| Compound | Symmetry | System | Method | Remark | Theoretical minimum direct energy gap [eV] | lab value |
|---|---|---|---|---|---|---|
| ordered GaP<sub>0.5</sub>As<sub>0.5</sub> | No. 115 | (100)-oriented surface, 17.7 Å film | HSE06@PBE | - | 1.964 | GaP0.5As0.5 (alloy, F-43m): smallest direct gap = 2.04 eV (polycrystal, 1e+17 carriers per cm³, 300 K, electroreflectance) |
| S2 Se1 Zn3 | No. 156 | - | HSE | - | 2.807 | - |
| WMoTe4 | Cm | sheet, 2 layers | HSE06@PBE | - | 1.533 | - |
| Mg<sub>2</sub>Si (magnesium silicide) | - | slab cut parallel to the (111) plane, about 15 Å thick | GGA-PBE | - | 1.227 | - |
| GaAlNP | Cm | - | PBE+D3 | - | 0.341 | - |
| ordered In<sub>0.5</sub>Al<sub>0.5</sub>Sb | No. 156 | (11-20)-oriented surface, 6.8 Å film | GGA-PBE | - | 0.959 | - |
| ordered Mg<sub>0.5</sub>Zn<sub>0.5</sub>O | - | slab cut parallel to the (110) plane, about 8 Å thick ({100} on the underlying cubic axes), with Ge for the outermost Zn | GGA-PBEsol | - | 3.026 | - |
| TiO<sub>2</sub> (titanium dioxide) | No. 62 | (010)-oriented surface, 7.5 Å film | HSE | - | 4.831 | bulk TiO2 (anatase, I41/amd): smallest direct gap = 3.5 eV |
| ordered Mg<sub>0.8</sub>Zn<sub>0.2</sub>O | No. 71 | (001)-oriented surface, 22.6 Å film | HSE06@PBE | - | 3.446 | - |
| Ca1 Cd2 P2 | No. 164 | - | HSE | - | 1.637 | band gap = 1.58 eV (powder, photoluminescence) |
| YTaO<sub>4</sub> (yttrium tantalate) | No. 4 | - | HSE06@PBE | - | 5.246 | YTaO4 (C2/c): band gap = 5.0 eV (transmittance) |
| NaYS<sub>2</sub> (sodium yttrium sulfide) | No. 166 | (11-20)-oriented surface, 8.0 Å film | HSE06@PBE | - | 3.599 | - |
| ScGaAlN3 | P3m1 | (11-20) surface, 8.1 Å film | HSE03 | - | 2.683 | - |
| ordered Ge<sub>0.25</sub>Si<sub>0.75</sub> | No. 156 | (11-20)-oriented surface, 9.6 Å film, hydrogen-capped | PBE0@PBE | - | 2.945 | - |
| MgCdZn2S4 | P3m1 | - | HSE06@PBE | - | 2.605 | - |
| wurtzite cadmium telluride | No. 186 | (10-10)-oriented surface, 4.0 Å film | HSE06@PBE | - | 2.479 | CdTe (P63mc): band gap = 1.47 eV (film, UV-Vis absorption) |
| CuPt-ordered GaAlAs2 | R3m | (11-20) surface, 4.0 Å film | LDA | - | 1.945 | - |
| Bi1 Sb1 Se4 Sn1 | No. 160 | - | LDA (VWN) | doubtful: the gap is so narrow that the bands may be crossed or inverted | 0.085 | - |
| rocksalt potassium iodide | - | - | HSE06@PBE | - | 4.934 | band gap = 6.0 eV (rocksalt) |
| ScAlO3 | R3c | (11-20) surface, 7.7 Å film | r²SCAN0 | - | 6.473 | - |
| Cd2 S2 Se1 Zn1 | No. 44 | (100)-oriented surface, 8.1 Å film | HSE06@PBE | - | 2.728 | - |
| Li2 Na1 O2 Rb1 | No. 31 | (100)-oriented surface, 6.9 Å film | HSE06@PBE | - | 2.818 | - |
| Ce2 O6 Zr1 | No. 164 | (10-10)-oriented surface, 13.2 Å film | GGA-PBEsol | - | 1.920 | - |
| Sb<sub>2</sub>Te<sub>3</sub> (antimony telluride) | No. 166 | freestanding sheet, 2 layers | revPBE+D3(BJ) | - | 0.419 | - |